Calculated properties

Crystal  Symmetry  Case  Method  Remark  Result  lab value
Ga2Au8Sb  C2/m  -  r2SCAN  doubtful: it includes the strain energy of another functional's geometry  formation energy -0.02 eV per atom  -
Hf3Ge2  P4/mbm  Au_Hf (6-fold site), 1 of 18 replaced  LDA  doubtful: it includes the strain energy of another functional's geometry  substitution energy 2.38 eV  -
MoW2NbS8  Imm2  neutral Mo_W, supercell size: 24 atoms, reference: pure elements  optB88-vdW  doubtful: it includes the strain energy of another functional's geometry  formation energy -0.11 eV  -
Ir3Ba2O9  I23  -  PBEsol  -  formation energy -1.52 eV per atom  -
zinc oxide  I4/m  (110) facet, 11.6 Å thick  PBEsol  -  ionization potential 5.92 eV  ZnO (P63mc): ionisation energy = 8 eV (approximate)
Au3Cu2  Immm  -  TM  -  density of states within about 0.2 eV of the Fermi level 0.283 states/eV per atom  -
Pt5MnP  P4/mmm  Co_Pt (11-fold site), 1 of 20 replaced  r2SCAN  -  density of states within about 0.4 eV of the Fermi level 0.382 states/eV per atom; spin polarisation near the Fermi level 14.68 %; net spin moment of the cell 20.7 μB; largest spin moment on one atom 4.290 μB  -
beta-B3Si  -  Tl_Si (site 1 of 2), 1 of 16 replaced  GW (G₀W₀@HSE06)  -  computed gap between filled and empty levels 0.859 eV  -
ZnMgO2  P4/nmm  (100) facet, 4.5 Å thick  HSE06  -  computed band gap 1.41 eV  ZnMgO2 (alloy, P63mc): band gap = 4.5 eV (film)
AgCuK4Sb2  C2/m  -  HSE06  -  elastic Debye temperature 167.8 K  -
K2AuAgO4  Amm2  (010) surface, 10.7 Å film  MACE-MPA-0 (machine-learned potential)  -  surface energy 0.24 J/m²  -
rutile SnO2  P42/mnm  (101) surface, 8.0 Å film  HSE06  -  ionization potential 8.26 eV  SnO2 (P42/mnm): ionisation energy = 8.6 eV